DFT (r2SCAN) gives Li13Cr3Mn2Si10HF10 (P4/mmm) an E_form of -1.73 eV/atom.

DFT (r2SCAN) gives Dy8CP6 (Fm-3m) (remark: 4f moments left out) a net magnetic moment μ of 0.07 μ_B/atom.

DFT (PBEsol) predicts that the (114) surface plane of GaHf2NbO8 (I-42m) has a surface energy of 1.34 J/m^2.

r2SCAN+rVV10 predicts that tetragonal SiS2 has an atomic volume of 21.7 Å3/atom. Measurements on it find a volume of 21.34 Å³/atom (diffraction).

hybrid DFT (HSE06) gives CuBe6AlSe8 (F-43m) an E_form of -0.85 eV/atom.

DFT (r2SCAN) predicts that Cu2SiSe2S (Cmc21) has a maximum directional lattice thermal conductivity at 300 K from the Boltzmann transport equation with r2SCAN of 4.67 W/m·K.

DFT (r2SCAN) gives CaMnB4 (Pbam) a spin-induced phonon frequency shift at the Gamma point of 52 cm^-1 and a wavenumber of the softest optical mode at Γ across the two spin configurations of 157 cm^-1.

DFT (r2SCAN) gives MgZnS2 (P-4m2) a mass density of 3.03 g/cm³, a ΔE vs. competing phases of 31 meV/atom and a cohesion energy of 3.57 eV/atom.